With DFT (PBEsol), we obtain for orthorhombic Zn3PbSn2As5P (#24) a density of states within about 0.4 eV of the Fermi level of 0.073 states/eV per atom.
With HSE03, we obtain for rock-salt KBr (#225) a calculated band gap of 5.44 eV. Measurements on it find a band gap of 7.5 eV (NaCl structure, approximate value).
Calculations on HfZrN2 (P4/mmm) with DFT (PBEsol) yield a density of states within about 0.2 eV of the Fermi level of 0.307 states/eV per atom, a mean Fermi velocity of 10.13 10⁵ m/s, a shear modulus (Hill average) of 165.9 GPa, a Young's modulus (Hill average) of 415.7 GPa, an elastic constant C11 of 493.0 GPa and an elastic constant C12 of 229.7 GPa.
With PBE+D3, we obtain for a neutral O interstitial in Ba2CuO2Cl (R-3m) (24-atom cell, from the pure elements) (remark: doubtful: it includes the strain energy of another functional's geometry) a defect formation energy of -0.74 eV.
Calculations on pyrite-type PtP2 (Pa-3) with DFT (PBEsol) yield a lattice constant a of 5.693 Å, a density of 9.252 g/cm³, a mean distance to the nearest neighbour of 2.254 Å and a mean distance from P to its 4 nearest neighbours of 2.338 Å. Measurements on it find a = 5.694 Å (C2, powder, X-ray diffraction) and a density of 9.238 g/cm³ (300 K).
With DFT (PBEsol), we obtain for lead replacing tin (Pb_Sn) in tetragonal Cd6SnSb (#123) (1 in 4) a substitution energy of 0.09 eV.
With HSE06@PBE, we obtain for the (11-20) trigonal ordered Ga0.5Al0.5N surface (#156) (4.8 Å film) a calculated band gap of 2.72 eV.
With SevenNet-l3i5+D3(BJ) (machine-learned potential), we obtain for the (010) monoclinic HfO2 surface (7.7 Å film) (remark: doubtful: the cell's symmetry or starting geometry may have kept it from a lower structure) a surface energy of 2.63 J/m².
Calculations on the (11-20) surface of LaAgO2 (P63/mmc) (9.6 Å film) with PBE+D3(BJ) (remark: doubtful: it includes the strain energy of another functional's geometry) yield a surface energy of 1.01 J/m².
With DFT (PBE), we obtain for a neutral barium vacancy defect (Vac_Ba) in tetragonal Ba2MnMoO6 (#139) (30-atom cell) a mean outward shift of the defect site's first shell of neighbours of 0.051 Å and a largest shift of a host atom of 0.300 Å.
With DFT (PBEsol), we obtain for the (10-10) trigonal HfZr2N3 surface (#164) (5.5 Å film) a work function of 3.83 eV.
Calculations on orthorhombic CrAs (#62) with DFT (PBEsol) yield a net moment of 1.22 μB per atom. When CrAs (zincblende, F-43m) is measured, the saturation moment per atom is 1.5 μB (film, 300 K, epitaxial on GaAs(001), field in plane, SQUID magnetometry).
With r2SCAN meta-GGA, we obtain for monoclinic ordered In0.75Al0.25N (#8) a volume of 14.2 Å³ per atom.
Calculations on the (0001) phenacite-type Ge3N4 surface (7.7 Å film) with HSE06@PBE yield a calculated smallest direct gap of 2.052 eV.
With PET-OMAD-S (machine-learned potential), we obtain for orthorhombic VWN2 (#44) a bulk modulus of 346 GPa.
With DFT (PBE), we obtain for a neutral niobium vacancy defect (Vac_Nb) in tetragonal NbW2Mo2 (#107) (25-atom cell, from the pure elements) a defect formation energy of 4.39 eV.
Calculations on monoclinic SnGeSe2S2 (#5) with GW (G0W0 from PBE) yield a calculated band gap of 2.61 eV.
With DFT (PBE), we obtain for the (010) monoclinic IrPtSi2 surface (#11) (7.1 Å film) a work function of 4.84 eV.
With PBE+D4, we obtain for the (010) monoclinic Bi3SbS2Te4 surface (#8) (6.3 Å film) (remark: doubtful: it includes the strain energy of another functional's geometry) a surface energy of 0.59 J/m².
With r2SCAN meta-GGA, we obtain for MgZnSiS4 (Imma) a volume of 18.8 Å³ per atom.
Calculations on a sheet of r-BN (R3m) (1 layer) with rev-vdW-DF2 yield a cleavage energy of 0.35 J/m².
Calculations on monoclinic ZrSnS4 (#10) with PBE+D3(BJ) yield a volume of 22.2 Å³ per atom.
With DFT (PBE), we obtain for cubic BP (remark: doubtful: it includes the strain energy of another functional's geometry) an energy of formation of -0.42 eV per atom. When BP (F-43m) is measured, the formation enthalpy is -115 kJ/mol (give or take 0.024, from β-rhombohedral boron and white phosphorus, at 298 K, by fluorine combustion calorimetry).
Calculations on monoclinic ordered Ge0.4Si0.6 (#12) with DFT (PBEsol) yield a lattice constant a of 20.32 Å, a lattice constant b of 3.915 Å, a lattice constant c of 5.529 Å, a density of 3.601 g/cm³, a mean distance to the nearest neighbour of 2.373 Å and a β of the conventional cell of 105.7 °.